DFT results

B1 GeC was studied in r²SCAN, where its density of states N(E) averaged over approximately EF ± 0.2 eV equals 0.394 states/eV per atom, its mean magnitude of the group velocity on the Fermi surface equals 7.134 10⁵ m/s, its Hill-averaged shear modulus GH equals 126.9 GPa, its VRH-averaged elastic modulus E equals 310.1 GPa, its c11 equals 304.6 GPa and its c12 equals 126.6 GPa.
In experiments on unstrained SnS2 (CdI2 type (C6), P-3m1), a = 3.645 Å. In experiments on unstrained SnS2 (hexagonal, P-3m1), the density is 4.5 g/cm³. 2H-SnS2 (-3.6% uniaxial strain along [1-100]) was studied in PBE+D3(BJ), where its cell parameter a equals 3.580 Å, its c-axis lattice parameter equals 5.869 Å, its ρ_calc equals 4.558 g/cm³, its average nearest-neighbor distance ⟨dNN⟩ equals 2.541 Å, its minimum first-shell distance around Sn equals 2.541 Å and its longest center-to-vertex distance in the Sn coordination polyhedron equals 2.586 Å.
Within GGA-PBE, Al2Ga3Mn5 [#12] (spins alternating (010) planes) is found to have a ρ_calc of 6.532 g/cm³ and an average nearest-neighbor distance ⟨dNN⟩ of 2.662 Å.
Within GGA-PBEsol, Sc5Ga2N7 [C2/m] is found to have a me* of 0.31 m_e.
PbSn4Te5 [I4/mmm] (+2% biaxial strain in the (100) plane) was studied in GGA-PBEsol, where its calculated band gap equals 0.00 eV.
Within SevenNet-l3i5 (machine-learned potential), AgRu2Ta [#225] is found to have a Hill-averaged shear modulus GH of 37.99 GPa, a VRH-averaged elastic modulus E of 108.1 GPa, a c11 of 271.0 GPa, a c12 of 212.6 GPa, a c44 of 45.30 GPa and a νH of 0.422.
CrW3NbN5 [#156] was studied in DFT-LDA (remark: doubtful), where its largest single-site spin moment (m_max) equals 0.000 Bohr magnetons.
HfSi5N8 [#216] was studied in GGA-PBEsol, where its ρ_calc equals 5.601 g/cm³, its average nearest-neighbor distance ⟨dNN⟩ equals 1.858 Å, its cell parameter a equals 7.995 Å and its mean bond length between the Hf site and its 4 nearest neighbours equals 1.961 Å.
Within r²SCAN+rVV10, MoSeTe [#187] (+1.5% shear strain between [11-20] and [0001]) is found to have a calculated band gap of 0.54 eV.
Hf5TaCN5 [#156] was studied in PET-OMAD-S (machine-learned potential), where its Hill-averaged shear modulus GH equals 150.2 GPa, its VRH-averaged elastic modulus E equals 378.1 GPa, its c11 equals 445.2 GPa, its c12 equals 143.1 GPa, its c13 equals 193.9 GPa and its c33 equals 400.9 GPa.
Mo2Ti2S3Se5 [#156] (on the lattice of W2Mo2S3Se5) was studied in HSE, where its calculated band gap equals 0.00 eV.
Within PET-OMAD-S (machine-learned potential), Pd4Se3S5 [#146] (-1.6% biaxial strain in the (0001) plane) is found to have an average volume per atom of 17.5 Å³/atom.
Experiment gives MgO (Fm-3m) a band gap of 8.0 eV (probably optical gap). MgO was studied in optB88-vdW+U, where its calculated band gap equals 4.64 eV.
Experiment gives SnO2 (Pbcn) a band gap of 3.74 eV (film, optical transmission). alpha-PbO2-type SnO2 [#60] was studied in WC, where its calculated band gap equals 0.88 eV.
Within MACE-MPA-0 (machine-learned potential), Al5In2BN8 [#156] is found to have an average volume per atom of 11.3 Å³/atom.
Within EAM (force field), PtPd2 [I4/mmm] (+2% uniaxial strain along [100], other dimensions held) is found to have an energy difference ΔE with respect to the unstrained lattice of 5.878 meV atom⁻¹ and an axial stress under uniaxial loading (tensile positive) of 6.097 GPa.
When WSSe (P3m1) is measured, the optical gap is 1.89 eV (film, 1 layer, 4 K, reflectance contrast and photoluminescence). WSSe [#187] was studied in r²SCAN, where its calculated band gap equals 0.92 eV.
Within GGA-PBEsol, a free-standing 2D crystal of MoW2S6 is found to have a calculated Eg^dir of 1.858 eV.
Within rigid-ion Morse (force field), MgSrO2 [#166] is found to have an average volume per atom of 13.0 Å³/atom.
Within WC, InSc3YN5 [#160] (+2.4% biaxial strain in the (0001) plane) is found to have a calculated band gap of 0.45 eV.
In the lab, ZrSiS (P4/nmm) shows a = 3.544, c = 8.055 Å (tetragonal layered, powder XRD) and a density of 4.96 g/cm³ (tetragonal, calculated from X-ray cell). ZrSiS [#129] was studied in DFT-LDA, where its cell parameter a equals 3.492 Å, its c-axis lattice parameter equals 7.981 Å, its ρ_calc equals 5.167 g/cm³, its average nearest-neighbor distance ⟨dNN⟩ equals 2.567 Å, its minimum first-shell distance around S equals 2.616 Å and its longest center-to-vertex distance in the S coordination polyhedron equals 2.787 Å.
Within vdW-DF-C09, a free-standing 2D crystal of ZrSSe (-0.8% biaxial strain in its plane) is found to have a calculated Eg^dir of 1.173 eV.
Within r²SCAN, Al2Cu5Pt [#166] (at 6 GPa) is found to have a volume strain εV of -3.262 %.
Sn2Cu3Ni3 [#25] (+0.5% uniaxial strain along [001]) was studied in MACE-MPA-0 (machine-learned potential), where its average volume per atom equals 13.6 Å³/atom.